Computed values

Fe3NiSi4 (R3) (no spin) was studied in r²SCAN, where its calculated VBM–CBM gap equals 0.00 eV.
Within HSE, AcLuO3 (R-3c) is found to have a calculated VBM–CBM gap of 5.26 eV.
AlCoH2O4 (R-3m) was studied in HSE, where its calculated VBM–CBM gap equals 4.58 eV.
Within r²SCAN, Na2SnS3 (Cc) is found to have a calculated VBM–CBM gap of 2.20 eV.
Within HSE, LaPbSe6Tl (I422) is found to have a calculated VBM–CBM gap of 1.05 eV.
Within HSE, orthorhombic LaS2 is found to have a calculated VBM–CBM gap of 1.30 eV.
Within HSE, Au2GeSe4Sr (I222) is found to have a calculated VBM–CBM gap of 1.14 eV.
AlFe2V (P4/mmm) was studied in r²SCAN, where its calculated VBM–CBM gap equals 0.00 eV.
CoF4K (Cmc21) was studied in r²SCAN, where its calculated VBM–CBM gap equals 1.25 eV.
CsF4Lu (P-3m1) was studied in HSE, where its calculated VBM–CBM gap equals 8.64 eV.
Within r2SCAN+D4, Cl4Te4Zr3 (P3m1) is found to have a calculated VBM–CBM gap of 0.63 eV.
As measured, TiS2 (P-3m1) has a band gap of 0.3 eV (give or take 0.1, an indirect gap, at an unstated temperature, by angle-resolved photoemission, on a nearly stoichiometric sample). Within GGA-PBE, TiS2 (C2/m) is found to have a calculated VBM–CBM gap of 0.05 eV.
Within r2SCAN+D4, Br2H2NSe2 (P-1) is found to have a calculated VBM–CBM gap of 1.98 eV.
When CaCd2P2 (P-3m1) is measured, the band gap is 1.58 eV (powder, photoluminescence). CaCd2P2 (P-3m1) was studied in HSE, where its calculated VBM–CBM gap equals 1.65 eV.
Y3CHSe2 (P63/mmc) was studied in DD-r2SCANH with spin-orbit coupling, where its calculated VBM–CBM gap equals 1.26 eV.
Within HSE, CaClHO (P63mc) is found to have a calculated VBM–CBM gap of 6.89 eV.
Within an optimally tuned hybrid with spin-orbit coupling, As4F2Hf2O13 (C2) is found to have a calculated VBM–CBM gap of 8.00 eV.
Within GW (G0W0 from r2SCAN), BF4Li (P3121) (start: r²SCAN) is found to have a calculated VBM–CBM gap of 14.18 eV.
In experiments on Se2W (P-6m2), the optical gap is 1.74 eV (film, 1 layer, 0 K, photoluminescence of the neutral exciton). Within HSE, Se2W (P-6m2) is found to have a calculated VBM–CBM gap of 1.89 eV.
MgTiVO4 (P4122) was studied in r2SCAN+rVV10, where its calculated VBM–CBM gap equals 0.76 eV.
Bi2CdSe4 (C2/m) was studied in HSE, where its calculated VBM–CBM gap equals 1.54 eV.
F3NbO (Imm2) was studied in r2SCAN+rVV10, where its calculated VBM–CBM gap equals 4.03 eV.
RbMn2AsPo (I4mm) was studied in GGA-PBEsol, where its calculated VBM–CBM gap equals 0.28 eV.
Measurements on CrLa2O6 (C2/c) find a band gap of 2.39 eV (powder, diffuse reflectance absorption edge). CrLa2O6 (Fm-3m) was studied in GGA-PBE, where its calculated VBM–CBM gap equals 0.37 eV.
Li4Mg3O5 (R-3m) was studied in DD-r2SCANH, where its calculated VBM–CBM gap equals 8.66 eV.
Within GGA-PBE, AuO4Re (Cmcm) is found to have a calculated VBM–CBM gap of 3.00 eV.
Within r²SCAN, BrCsI (I4/mmm) is found to have a calculated VBM–CBM gap of 2.36 eV.
Measurements on BaS (Fm-3m) find an optical gap of 3.88 eV (at an unstated temperature). B1 BaS was studied in DD-RSH-CAM with spin-orbit coupling, where its calculated VBM–CBM gap equals 3.78 eV.
BaBiK (F-43m) was studied in HSE, where its calculated VBM–CBM gap equals 1.27 eV.
Within HSE, O3Pb2Rb2 (I213) is found to have a calculated VBM–CBM gap of 2.48 eV.
Within DD-r2SCANH, B2Be5F16 (P-4) is found to have a calculated VBM–CBM gap of 16.29 eV.
As measured, CsN2Ta (Fd-3m) has a band gap of 2.2 eV (powder, diffuse reflectance). CsN2Ta (I-42d) was studied in an optimally tuned hybrid with spin-orbit coupling, where its calculated VBM–CBM gap equals 3.37 eV.